Computed values

Formula  Space group  Case  Theory  Remark  Highest Γ-point phonon frequency [1/cm]  measured
scandium tin silicide (ScSn3Si4)  Pm-3m  -  DFT (PBE)  without LO-TO splitting  277  -
molybdenum diselenide  -  two-dimensional crystal  GFN1-xTB (tight binding)  without LO-TO splitting  302  -
indium gallium aluminum antimonide (InGa2AlSb4)  R3m  -  DFT-LDA  without LO-TO splitting  324  -
CaCuH3  Pm-3m  -  DFT (PBEsol)  without LO-TO splitting  1213  -
LaAsO3  P21/m  -  MACE-MPA-0 (machine-learned potential)  without LO-TO splitting  698  -
gray antimony (Sb)  -  +0.75% biaxial strain in the (0001) plane  WC  without LO-TO splitting  134  Sb (R-3m): highest zone-centre phonon 150 cm⁻¹ (at room temperature, by Raman spectroscopy, on crystalline antimony of 99.999% purity)
ordered InP0.5Sb0.5  P3m1  -  DFT (PBE)  without LO-TO splitting  283  -
diamond (carbon)  -  -3% uniaxial strain along [001]  MACE-MPA-0 (machine-learned potential)  without LO-TO splitting  1212  unstrained C (diamond, Fd-3m): highest zone-centre phonon 1332 cm⁻¹ (single crystal, Raman)
Si2CGe  P-4m2  -1% biaxial strain in the (001) plane  DFT (PBE)  without LO-TO splitting  621  -
NaSnN  P63mc  -2% uniaxial strain along [0001]  DFT (PBEsol)  without LO-TO splitting  522  -
HfSSe  P-3m1  at 8 GPa  DFT-LDA  without LO-TO splitting  353  -
α-gallium nitride  -  -1% uniaxial strain along [1-100]  DFT (PBEsol)  without LO-TO splitting  680  unstrained GaN (P63mc): highest zone-centre phonon 692 cm⁻¹ (300 K, inelastic x-ray scattering)
ordered Sn0.25Si0.75O2  Immm  -  rigid-ion Morse (force field)  without LO-TO splitting  1051  -
TaNbSb2O10  Pm  -  MACE-MPA-0+D3(BJ) (machine-learned potential)  without LO-TO splitting  860  -
lead zirconium niobium oxide (Pb2ZrNbO6)  P4/mmm  -  SevenNet-0 (machine-learned potential)  without LO-TO splitting  650  -
PbSnO2  P4mm  -  rev-vdW-DF2  without LO-TO splitting  425  -
Al3As2Sb  I-4m2  +1% biaxial strain in the (001) plane  DFT (PBE)  without LO-TO splitting  352  -
alpha-cristobalite silica  -  at 3 GPa  Vashishta (force field)  without LO-TO splitting  637  SiO2 (P41212) at ambient pressure: highest zone-centre phonon 1196 cm⁻¹ (powder, infrared spectroscopy)
B4SbAs2P  P-42m  -  PET-OMat-S (machine-learned potential)  without LO-TO splitting  753  -
vanadium tantalum nitride (VTaN2)  P-3m1  -  MACE-MPA-0 (machine-learned potential)  without LO-TO splitting  431  -
SnCN2  R-3m  -  optB88-vdW  without LO-TO splitting  1830  -
Cd5S2Se2Te  I-4m2  -3% uniaxial strain along [001]  Stillinger-Weber (force field)  without LO-TO splitting  378  -
ordered Sn0.25Ge0.125Si0.625  P3m1  -  PET-MAD-S 1.6 (machine-learned potential)  without LO-TO splitting  472  -
lead hafnium nitride (Pb3Hf3N8)  Imm2  -  DFT (PBE)  without LO-TO splitting  710  -
TlScSeTe  R3m  -  MACE-MPA-0 (machine-learned potential)  without LO-TO splitting  219  -
potassium lanthanum zirconium oxide (KLaZr2O6)  Pmm2  -  DFT (PBE)  without LO-TO splitting  721  -
thorium hexaboride  Pm-3m  -  r2SCAN meta-GGA  without LO-TO splitting  1324  -
tetragonal lanthanum dicarbide  -  -  PW91  without LO-TO splitting  1650  -
indium monotelluride  P-6m2  -  PBE+D4  without LO-TO splitting  204  -
ordered MoS0.5Se1.5  P-3m1  -  GFN1-xTB (tight binding)  doubtful: it relaxed to a cell whose proportions differ from the given one's by over 8%; without LO-TO splitting  358  -
O3-TiNaO2  -  -  DFT (PBEsol)  without LO-TO splitting  595  -
2H-indium arsenide  -  -  r²SCAN+rVV10  without LO-TO splitting  215  InAs (P63mc): highest zone-centre phonon 217.2 cm⁻¹ (nanostructure, 78 K, Raman scattering)